Computed values

Task: estimate the PBEsol result for monoclinic Nb₆C₃N₂ [C2/m, no. 12] (remark: without LO-TO splitting).
Answer: highest zone-center phonon 707 cm-1

Q: What does PBEsol give for tetragonal GaMnGe [P4/nmm, no. 129] (ε_[100] = -1.6%, uniaxial)?
A: The lowest optical phonon at the zone centre (negative if imaginary) is 93.53 cm⁻¹.

Task: estimate the HSEsol result for tetragonal AcCsF₄ [P4/mmm, no. 123] (+3% [001] uniaxial strain, lateral dimensions fixed).
Answer: theoretical band gap 7.76 eV

Q: What does DD-RSH-CAM give for trigonal Sr₃OSe₂ [P3̄m1, no. 164]?
A: The theoretical band gap is 3.56 eV.

Q: What does r2SCAN+D3(BJ) give for tetragonal ordered Na₀.₅Li₀.₅InO₂ [I4̄, no. 82]?
A: The hole mass (harmonic mean over directions) is 1.104 m_e and the highest zone-centre vibration of the computed cell is 620.0 cm⁻¹.

Q: What does PBEsol give for rhombohedral Rh₃Ca₂As [R3̄m, no. 166] (biaxially strained by -0.5% in the (0001) plane)?
A: The volume is 17.0 Å³/atom.

Task: estimate the PET-OMAD-S (machine-learned potential) result for rhombohedral ordered Zr₀.₂₅Ti₀.₇₅S₂ [R3̄m, no. 166].
Answer: bulk modulus 48 GPa

Task: estimate the PBEsol result for tetragonal ordered Ba₀.₅Ca₀.₅Au [P4/mmm, no. 123].
Answer: bulk modulus 46 GPa

Q: What does PBEsol give for cubic ordered Ta₀.₂₅Nb₀.₇₅NiGa [P4̄3m, no. 215]?
A: The volume is 15.3 Å³/atom.

Task: estimate the LAK result for monoclinic Ni₄YLa₃ [Cm, no. 8].
Answer: density of states within about 0.4 eV of the Fermi level 0.771 states/eV per atom

Q: What does r2SCAN+D4 give for tetragonal ordered Mg₀.₂Cd₀.₈O [I4̄, no. 82] (ε_[001] = -0.75%, uniaxial)?
A: The theoretical smallest direct gap is 0.696 eV.

Q: What does PET-MAD-S 1.6 (machine-learned potential) give for Mg5ZnTe6 [P-31m] (-2% uniaxial strain along [0001])?
A: The volume is 25.7 Å³/atom.

Task: estimate the PBEsol result for hexagonal Cu₂SrMg [P6₃/mmc, no. 194].
Answer: lowest optical phonon at the zone centre (negative if imaginary) 48.98 cm⁻¹, resistivity from phonons at 300 K (in the basal plane) 8.910 μΩ cm, resistivity from phonons at 300 K (along c) 16.85 μΩ cm, electron-phonon coupling constant λ 0.292 and electrons' mean free path at 300 K 12.56 nm

Q: What does PET-OMat-S (machine-learned potential) give for YAlB [Cmcm]?
A: The formation energy is -0.25 eV/atom.

Task: estimate the HISS result for cubic Ir₃RuSr₈ [Pm3̄m, no. 221] (+2% [111] uniaxial strain, lateral dimensions fixed).
Answer: theoretical band gap 0.00 eV

Q: What does PBEsol give for tetragonal Al₂SiS [I4̄2d, no. 122]?
A: The hole mass (harmonic mean over directions) is 0.584 m_e, the shear modulus (Hill average) is 33.15 GPa, the Young's modulus (Hill average) is 85.73 GPa, the elastic constant C11 is 95.68 GPa, the elastic constant C12 is 58.27 GPa and the elastic constant C13 is 52.48 GPa.

Task: estimate the HSE06 result for trigonal AlSiCN [P3m1, no. 156] (pressure: 2 GPa).
Answer: theoretical band gap 4.46 eV

Task: estimate the r2SCAN+SOC result for Co5Al3 [Im-3m].
Answer: density of states within about 0.4 eV of the Fermi level 0.386 states/eV per atom, largest spin moment on one atom 2.155 μB and largest orbital moment on one atom, in size 0.066 μB

Task: estimate the PET-OMAD-S (machine-learned potential) result for Ca2MgPd2 [Immm] (+0.8% biaxial strain in the (001) plane).
Answer: energy relative to the unstrained cell 1.046 meV/atom and mean in-plane stress, positive in tension 0.940 GPa

Q: What does WC give for rhombohedral GeHfO₃ [R3m, no. 160]?
A: The electron effective mass is 0.62 m_e.

Task: estimate the PET-OMAD-S (machine-learned potential) result for orthorhombic Ga₃RhLa [Fmm2, no. 42].
Answer: highest zone-centre vibration of the computed cell 248.5 cm⁻¹

Experimentally, unstrained BP (F-43m) has a volume of 11.77 Å³/atom (diffraction).
Q: What does PBEsol give for wurtzite boron phosphide (ε_[112̄0] = +0.8%, uniaxial)?
A: The volume is 11.6 Å³/atom.

Task: estimate the r2SCAN result for Ba2RhCu2 [R-3m].
Answer: volume 30.9 Å³/atom

Task: estimate the PBEsol result for CrGeS2 [R-3m] (remark: not the ground state).
Answer: density 4.219 g/cm³, mean distance to the nearest neighbour 2.390 Å, lattice constant a 3.314 Å, lattice constant c 23.42 Å and mean distance from the Ge site to its 2 nearest neighbours 2.582 Å

Q: What does SG4 give for Sc3Ru2Cd [P4/mmm]?
A: The formation energy is -0.48 eV/atom.

Task: estimate the AM05 result for ScHfRuCo [F-43m].
Answer: density of states within about 0.2 eV of the Fermi level 0.414 states/eV per atom and mean Fermi velocity 3.928 10⁵ m/s

Q: What does RPA@r2SCAN give for rhombohedral HfSnO₃ [R3̄c, no. 167]?
A: The formation energy is -2.61 eV/atom.

As measured, unstrained Ti3Ta (phase not stated) has a band gap of 0 eV (a metal, no gap).
Task: estimate the HISS result for tetragonal Ti₃Ta [I4/mmm, no. 139] (fixed TaAl₃ cell).
Answer: theoretical band gap 0.00 eV

Q: What does PBEsol give for tetragonal Zr₅Ta₃ [P4/mmm, no. 123] (remark: without LO-TO splitting)?
A: The highest zone-center phonon is 178 cm-1.

Q: What does rVV10 give for monoclinic ordered TlI₀.₇₅Cl₀.₂₅ [Cm, no. 8]?
A: The volume is 37.7 Å³/atom.

Task: estimate the r2SCAN result for ZnScGaSe3Te [P1] (on the lattice of ZnAlGaSe3Te) (remark: without LO-TO splitting).
Answer: highest zone-center phonon 305 cm-1

Task: estimate the PBEsol result for Mg4STe3 [Amm2].
Answer: hole mass (harmonic mean over directions) 0.428 m_e, shear modulus (Hill average) 12.98 GPa, Young's modulus (Hill average) 35.14 GPa, Poisson's ratio (Hill average) 0.353 and longitudinal speed of sound in a polycrystal 4.042 km/s